DFT results

formula & space group & case & method & remark & conduction-band effective mass [m₀] & experiment \\
\hline
zinc-blende AlAs & F-43m & +1% uniaxial strain along [001], other dimensions held & PBE+D3(BJ) & doubtful & 0.32 & unstrained AlAs (zinc blende, F-43m): electron mass 0.71 m_e (density-of-states) \\
rhombohedral InNaO$_2$ & R$\bar{3}$m & uniaxial [0001] strain of -0.5% & mBJ & - & 0.43 & - \\
rock-salt RbF & - & P = 1 GPa & PBEsol & - & 0.46 & - \\
rock-salt NaF & - & P = 4.5 GPa & PBE & - & 0.56 & - \\
CdCl2-type CdBr2 & R-3m & +3% uniaxial strain along [11-20] & PBE+D3(BJ) & - & 0.27 & - \\
cubic SnOS & P2$_1$3 & - & mBJ & - & 0.13 & - \\
tetragonal ordered AlAs$_{0.5}$Sb$_{0.5}$ & P$\bar{4}$m2 & P = 4 GPa & WC & - & 0.17 & - \\
fluoroperovskite CaCsF$_3$ & - & - & GLLB-SC & - & 0.49 & - \\
hexagonal La$_2$O$_2$S & - & ε$_{biax}$ = +4.5% in the (0001) plane & PBEsol & - & 0.97 & - \\
delafossite CuInO2 & R-3m & - & LDA & - & 0.51 & - \\
T2-Al$_2$MgC$_2$ & P$\bar{3}$m1 & ε$_{biax}$ = -1.6% in the (11$\bar{2}$0) plane & PBEsol & - & 0.36 & - \\
zinc-blende Si$_{0.5}$Ge$_{0.5}$ & F$\bar{4}$3m & P = 1 GPa & PBEsol & - & 0.26 & - \\
trigonal ordered Ga$_{0.5}$Al$_{0.5}$N & P3m1 & ε$_{biax}$ = +2% in the (11$\bar{2}$0) plane, all other strains zero & PBEsol & - & 0.21 & - \\
cubic CaF$_2$ & Fm$\bar{3}$m & P = 5 GPa & LDA & - & 0.55 & - \\
CuAu-ordered InGaP2 & P-4m2 & - & LDA & - & 0.08 & InGaP2 (alloy, F-43m): electron mass 0.092 m_e (film, optically detected cyclotron resonance) \\
GaBNP & P3m1 & - & TPSS & - & 0.22 & - \\
rhombohedral ordered Ge$_{0.25}$Si$_{0.75}$ & R3m & - & PBEsol & - & 0.26 & - \\
cubic antiperovskite Ca$_3$NSb & - & ε$_{biax}$ = -1% in the (111) plane & PBEsol & doubtful: the gap is so narrow that the bands may be inverted & 0.12 & - \\
cubic KRbTe & F$\bar{4}$3m & - & PBEsol & - & 0.29 & - \\
Rb3AgBr4 & Pm-3m & - & PBEsol & - & 0.31 & - \\
cubic perovskite MgKH$_3$ & - & - & PBE+D3(BJ) & - & 0.36 & - \\
trigonal BAl$_2$P$_2$As & P3m1 & - & rSCAN & - & 0.35 & - \\
Zn2SiO4 & Fd-3m & - & LDA+U & - & 0.33 & - \\
Na3As-type Na$_3$Sb & - & ε$_{biax}$ = -2% in the (0001) plane & LDA & - & 0.08 & - \\
6H-SiC & P6$_3$mc & - & PBE+D3(BJ) & - & 0.49 & electron mass 0.61 m_e (6H) \\
γ-Mg$_2$SiO$_4$ & - & uniaxial [001] strain of +1.6% & LAK & - & 0.40 & - \\
2H-AlN & - & P = 4.5 GPa & PBE & - & 0.30 & - \\
w-BN & P63mc & - & GFN1-xTB (tight binding) & doubtful & 1.34 & - \\
β-cristobalite SiO$_2$ & I$\bar{4}$2d & - & LDA & - & 0.55 & SiO2 (amorphous): electron mass 0.5 m_e (film, tunnelling effective mass, thermally grown thin oxide, Fowler-Nordheim tunnelling) \\
B1 LiF & - & P = 12 GPa & PBEsol & doubtful & 1.00 & - \\
trigonal InLu$_2$N$_3$ & P$\bar{3}$m1 & - & LDA & - & 0.38 & - \\
cubic diamond (C) & - & - & SCC-DFTB (tight binding) & - & 0.37 & electron mass 0.386 m_e (diamond, single crystal, conductivity, time-resolved cyclotron resonance) \\